Calculated properties

monoclinic MoHf3Si2 (P2/m) | HSE06 (remark: doubtful: the average over energy may be far from the value at the Fermi level itself, and can even change the other way) | electronic density of states near the Fermi level (within about 0.4 eV) 0.495 states/eV per atom
monoclinic In2O3 (C2/m), -1.5% [100] uniaxial strain | SCAN+rVV10 | calculated minimum direct band gap 1.242 eV; vs expt.: unstrained In2O3 (cubic bixbyite, Ia-3): band gap = 2.9 eV
BaCaZn2Ga2 (P-3m1) | PET-OMat-S (machine-learned potential) | elastic modulus C44 13.82 GPa | Poisson's ratio (Voigt–Reuss–Hill average) 0.264 | longitudinal sound speed in the polycrystalline material 3.607 km s⁻¹ | S-wave velocity of the polycrystalline material 2.042 km s⁻¹ | Θ_D (elastic) 231.3 K
trigonal AlAsSiSe (P3m1), +1% [11-20] uniaxial strain | HSE06+D3 | mean atomic volume 24.4 Å³ per atom
YHSeS (Pm) | HSE06+D3 | calculated electronic band gap 2.85 eV
rhombohedral SnAu2Sb (R-3m), (11-20)-plane biaxial strain: -1.5% | PBEsol | mean atomic volume 22.3 Å³ per atom
orthorhombic MnMo2Ta (Immm) | PBEsol | mean atomic volume 14.7 Å³ per atom
tetragonal Sb2Se (P4/nmm) | rev-vdW-DF2 (remark: without LO-TO splitting) | highest Γ-point phonon frequency 143 cm^-1
hexagonal Ag6Mg4SrBa (P6/mmm) | HSE06 | bulk modulus B_0 43 GPa
monoclinic GaAl2MoSc2 (C2/m), applied [010]–[100] shear of +1.8% | HSE06 | calculated electronic band gap 0.00 eV
orthorhombic Cd3Be2STe4 (Imm2), under an applied pressure of 8 GPa | PBEsol (remark: doubtful) | static dielectric constant ε_0 10.7
KRb2InF4 (Pm) | PBEsol (remark: without LO-TO splitting) | highest Γ-point phonon frequency 280 cm^-1
Ca2Nb2O7 (C2/m) | PBEsol | bulk modulus B_0 92 GPa
rhombohedral beta-CuCNS | BLYP | mean atomic volume 18.7 Å³ per atom; vs expt.: CuCNS (Pbca): volume = 16.53 Å³/atom (diffraction)
CaYPdAg (F-43m) | HSE06 | elastic modulus C44 22.74 GPa | Poisson's ratio (Voigt–Reuss–Hill average) 0.328 | longitudinal sound speed in the polycrystalline material 3.877 km s⁻¹ | S-wave velocity of the polycrystalline material 1.961 km s⁻¹ | Θ_D (elastic) 229.7 K
monoclinic SrP4 (P2_1/c) | PBEsol (remark: without LO-TO splitting) | highest Γ-point phonon frequency 473 cm^-1
MgZn4Se2Te3 (R3m) | PBEsol+D3(BJ) | effective mass of electrons 0.11 m_e
rhombohedral Cu3CoMg2 (R-3m) | optB86b-vdW | ΔE_f -0.03 eV/atom
V2Fe (Fddd) | r2SCAN | mean atomic volume 12.2 Å³ per atom
trigonal NaKAsH (P3m1) | DSH | calculated electronic band gap 2.11 eV
columbite-type Nb2MgO6 | HSE06 | calculated minimum direct band gap 5.201 eV; vs expt.: optical gap = 4.2 eV (single crystal, 15 K, optical absorption edge)
In4Bi (P-3m1) | MACE-MPA-0 (machine-learned potential) | mean atomic volume 28.8 Å³ per atom
cubic double perovskite TaScBa2O6 | HSE06 (remark: without LO-TO splitting) | highest Γ-point phonon frequency 826 cm^-1
LuCu2GaS4 (I-4) | PBEsol | mean atomic volume 19.9 Å³ per atom